Simulation summary

crystal, symmetry, case, measured, method, remark, result
Sc2AlGaP4, P4/mmm, -, -, MS2, -, DOS within ~0.2 eV of E_F 0.250 states/eV per atom
Ru7Ni3, Amm2, +1.6% isotropic strain within the (100) plane, -, DFT-PBEsol, -, DOS within ~0.2 eV of E_F 1.209 states/eV per atom
antifluorite disodium sulfide, -, -, volume = 23.39 Å³/atom (diffraction), DFT-PBE, -, mean atomic volume 24 A^3/atom
CrTiCN, R3m, -, -, WC, not the ground state, net magnetization 0.4 Bohr magnetons per atom
Pb2CGe, P-4m2, -, -, DFT (r2SCAN), -, DOS within ~0.2 eV of E_F 0.274 states/eV per atom
MoFe, P4/mmm, -, -, DFT (r2SCAN), -, DOS within ~0.2 eV of E_F 0.654 states/eV per atom; spin polarisation near the Fermi level -37.58 %; maximum site-projected spin moment 2.803 Bohr magnetons
GeSi2, P3m1, "+2% uniaxial strain along [0001], other dimensions held", -, GW (G0W0@PBE), -, calculated min. direct gap 1.784 eV
G-phase Ti6Ni7Al16, -, -, -, DFT-PBE, -, enthalpy of formation -0.6 eV atom⁻¹